DFT results

formula; space group; system; expt.; functional; remark; result
AgCa2LiBr6; #146; -; -; PET-MAD-S 1.6 (machine-learned potential); -; compression modulus 27 GPa
3R graphite (C); -; under uniaxial strain of +2% in the [11-20] direction; unstrained C (diamond, Fd-3m): band gap = 5.3 eV (300 K); r2SCAN+rVV10; -; calculated VBM–CBM gap 0.00 eV
Au2AgZn; P4/mmm; -; -; MACE-MPA-0 (machine-learned potential); -; lowest optical-branch frequency at the BZ center (negative for an imaginary mode) 56.05 cm^-1
zinc-blende BeTe; -; -; band gap = 2.8 eV; WC; -; calculated VBM–CBM gap 1.84 eV
Cu2BaO4; #88; -; -; LDA; doubtful: it includes the strain energy of another functional's geometry; formation energy -1.55 eV atom⁻¹
ZnMgCdSSe2; #9; under uniaxial strain of +1.5% in the [010] direction; -; optB88-vdW; -; calculated VBM–CBM gap 1.46 eV
GaHf2C; #166; -; -; PBEsol; -; intrinsic resistivity at 300 K 15.8 μΩ cm
Ga2GeSe; #122; at a pressure of 2 GPa; -; HSE06; -; calculated VBM–CBM gap 1.32 eV
Cu2MgGeSe4; #121; under uniaxial strain of +1.5% in the [001] direction; -; r2SCAN; -; "E_strain 0.670 meV atom⁻¹; σ (uniaxial, tension positive) 0.642 GPa"
ordered NbGa0.5Al1.5; #166; -; -; WC; -; volume per atom 15.6 Å^3/atom
AgCd2InSe2S2; Fmm2; -; -; rMS-RPBEl; -; directional harmonic mean hole mass ⟨1/m_h*⟩⁻¹ 0.328 m₀
SrNiCuZn; R3m; -; -; SCAN; -; formation energy -0.18 eV atom⁻¹
In2Pd4Mg3; #164; -; -; PBEsol; without LO-TO splitting; highest Γ-point phonon frequency 283 cm^-1
Sn2TeSe6; #12; -; -; rVV10; -; formation energy -0.19 eV atom⁻¹
AlSiP; #156; -; -; PBEsol; -; calculated VBM–CBM gap 0.89 eV
WPtCd; P4/nmm; +1.5% biaxial strain in the (001) plane; -; PBEsol; -; volume per atom 16.8 Å^3/atom
Nb2V; #139; -; -; rev-vdW-DF2; -; "DOS within ~0.2 eV of E_F 1.601 states/eV per atom; average band velocity magnitude at E_F 3.815 10⁵ m/s"
FeCaSrBaSe6; #216; -; -; r2SCAN; -; volume per atom 27.5 Å^3/atom
TiAl2; Cmmm; -3% biaxial strain in the (100) plane; unstrained TiAl2 (Cmmm): volume = 16.09 Å³/atom (diffraction); rev-vdW-DF2; -; volume per atom 15.2 Å^3/atom
Cu2IrMn; #139; -; -; vdW-DF-cx; -; "DOS within ~0.2 eV of E_F 0.746 states/eV per atom; average band velocity magnitude at E_F 3.120 10⁵ m/s; spin polarization P close to the Fermi level 31.23 %; maximum local spin moment 3.401 Bohr magnetons"
NiMgO2; #47; under uniaxial strain of -3% in the [001] direction; -; mBJ; -; maximum local spin moment 1.717 Bohr magnetons
ordered Sc0.6In0.2Al0.2N; #44; -; -; r2SCAN+SOC; -; volume per atom 11.1 Å^3/atom
CuMo2Ti3; #123; -; -; HSE06; -; calculated VBM–CBM gap 0.00 eV
Sc2CH2; P-3m1; -; -; rVV10; -; "c33 203.6 GPa; c44 81.28 GPa; Poisson's ratio (Hill) 0.207; polycrystalline P-wave velocity 8.546 km/s; transverse wave speed c_T in a polycrystalline solid 5.196 km/s; elastic-constant Debye temperature T_D 770.8 K"